First-principles data

orthorhombic Mo3W3Ta2 (space group No. 25), Ti_{Mo} center (next to 4 Mo, 2 Ta and 2 W), 1 in 12
functional: r2SCAN
density of states within about 0.4 eV of the Fermi level: 0.499 states/eV per atom

CuIn3 (space group P21/m), (110) surface, 7.1 Å film
functional: HSE06
work function: 3.92 eV

trigonal Mo3TiSe4Te4 (space group No. 156), S_{Se} center (site 2 of 4), 1 in 12
functional: HSE06
calculated gap between filled and empty levels: 0.029 eV

Au3Sn2Sb, (110) film, about 13 Å thick (on the ordered crystal's own axes)
functional: MS-B86bl
work function: 4.31 eV

tetragonal InNi2U2(100) surface (space group No. 127), 11.2 Å film
functional: PBEsol
remark: doubtful
density of states within about 0.2 eV of the Fermi level: 2.248 states/eV per atom
spin polarisation near the Fermi level: 32.04 %
largest spin moment on one atom: 2.095 μB

tetragonal Ag4Pt5 (space group No. 139)
functional: HSE06
remark: doubtful: it includes the strain energy of another functional's geometry
formation energy: 0.00 eV/atom

monoclinic In5Co2Zr2Hf2 (space group No. 10), neutral Co_{In} center (next to 1 Co, 4 Hf, 5 In and 2 Zr), 33-atom cell
functional: HSE06
spin polarisation near the Fermi level: 15.63 %
net spin moment of the cell: 5.191 μB
largest spin moment on one atom: 1.975 μB

tetragonal AgV4Te8 (space group No. 119), I_{Te} center (4-fold site), 1 in 16
functional: PBEsol
density of states within about 0.4 eV of the Fermi level: 0.561 states/eV per atom
spin polarisation near the Fermi level: 14.97 %
net spin moment of the cell: 12.65 μB
largest spin moment on one atom: 1.635 μB

trigonal ZnCd2S2Te(11-20) surface (space group No. 156), 10.4 Å film
functional: PBEsol
electron affinity: 4.17 eV

LaRuSn, (001) film, about 10 Å thick (on the ordered crystal's own axes), with Lu for the outermost La
functional: HSE06
calculated band gap: 0.00 eV

tetragonal Al6MoTi (space group No. 123), neutral V_{Ti} center, 32-atom cell, from the pure elements
functional: PET-MAD-S 1.6 (machine-learned potential)
formation energy: 3.12 eV

orthorhombic K4Ag2SbBi (space group No. 38), neutral V_{Sb} center, 32-atom cell
functional: r2SCAN+D3(BJ)
remark: doubtful: the moment doesn't fit the electron count, so bands are partly filled on this k-mesh
net spin moment of the cell: 0.503 μB
largest spin moment on one atom: 0.019 μB

tetragonal VNa2KO4(100) surface (space group No. 121), 14.3 Å film
functional: HSE06
surface energy: 0.49 J/m2

WNiSi (space group Pnma), (001) surface, 3.5 Å film
functional: HISS
density of states within about 0.2 eV of the Fermi level: 0.591 states/eV per atom

tetragonal ZnCdMg2S4 (space group No. 121), Bi_{Cd} center, 1 in 4
functional: r2SCAN+D3(BJ)-ATM
remark: doubtful: the moment doesn't fit the electron count, so bands are partly filled on this k-mesh
net spin moment of the cell: 0.704 μB
largest spin moment on one atom: 0.218 μB

trigonal Pd2Co3Fe(10-10) surface (space group No. 164), 4.5 Å film
functional: HSEsol
remark: doubtful: the run may have ended in a false, metastable or unconverged electronic or spin state
density of states within about 0.2 eV of the Fermi level: 0.353 states/eV per atom
spin polarisation near the Fermi level: -21.21 %

Cd4S3Te (space group Cm), (010) surface, 4.2 Å film
functional: HISS+SOC
ionization potential: 6.74 eV

rhombohedral Ga2In2S3Se (space group No. 160), neutral V_{Se} center, 32-atom cell
functional: r2SCAN+D3(BJ)
mean outward shift of the defect site's first shell of neighbours: -0.144 Å
largest shift of a host atom: 0.409 Å

monoclinic HgCd4S3Te2 (space group No. 8), As_{Te} center (next to 2 Cd and 2 Hg), 1 in 6
functional: optB86b-vdW
remark: doubtful: it includes the strain energy of another functional's geometry
substitution energy: 0.96 eV

monoclinic Ag7Pd2Ca3 (space group No. 12), neutral V_{Pd} center, 36-atom cell
functional: r2SCAN
mean outward shift of the defect site's first shell of neighbours: -0.064 Å
largest shift of a host atom: 0.119 Å

cubic CuBC4N4 (space group No. 215), Ag_{Cu} center, 1 in 4
functional: HSE06
calculated widest gap near the Fermi level: 4.779 eV
calculated gap between filled and empty levels: 4.779 eV

Ti4Ru (space group R-3m), (11-20) surface, 4.4 Å film
functional: r2SCAN+SOC
remark: doubtful: it includes the strain energy of another functional's geometry
surface energy: 2.15 J/m2

monoclinic Mo5V3N8 (space group No. 10), neutral Vac_{N} center (site 3 of 4), 32-atom cell, from the pure elements
functional: PBEsol
formation energy: 2.84 eV

scheelite-type VLuO4
functional: r2SCAN+D3(BJ)
calculated widest gap near the Fermi level: 2.945 eV
calculated gap between filled and empty levels: 2.945 eV
measured: VLuO4 (I41/amd): band gap = 3.76 eV (optical absorption)

orthorhombic Ni2Cu2Au5 (space group No. 44)
functional: PBEsol
density: 15.81 g/cm³
mean distance to the nearest neighbour: 2.638 Å
lattice constant a: 3.612 Å
lattice constant b: 8.480 Å
lattice constant c: 8.428 Å
mean distance from Cu to its 12 nearest neighbours: 2.722 Å

orthorhombic Zn2CdS2Te (space group No. 44), P_{Te} center, 1 in 5
functional: SevenNet-l3i5 (machine-learned potential)
substitution energy: 0.76 eV

orthorhombic CdTe(100) surface (space group No. 59), 11.5 Å film
functional: N12
calculated smallest direct gap: 1.335 eV
measured: bulk CdTe (F-43m): band gap = 1.5 eV (bulk)

rhombohedral SrB2PtO6 (space group No. 148), Co_{B} center, 1 in 8
functional: HSE06
remark: doubtful: two programs disagree under PBEsol
lattice constant a: 4.890 Å
lattice constant c: 16.88 Å
mean distance from the doped site to its 3 nearest neighbours: 1.824 Å
change in volume per atom: 1.658 %

tetragonal AlTa(110) surface (space group No. 141), 11.1 Å film
functional: optB88-vdW
remark: doubtful: it includes the strain energy of another functional's geometry
surface energy: 2.27 J/m2

triclinic SnGa3Pt2Ba2 (space group No. 1)
functional: LDA
density of states within about 0.4 eV of the Fermi level: 0.509 states/eV per atom

tetragonal TiZrHf2Ba4S12 (space group No. 107)
functional: LDA
formation energy: -1.94 eV/atom

monoclinic Ni8Co3 (space group No. 12)
functional: EAM (force field)
volume: 11.6 Å³/atom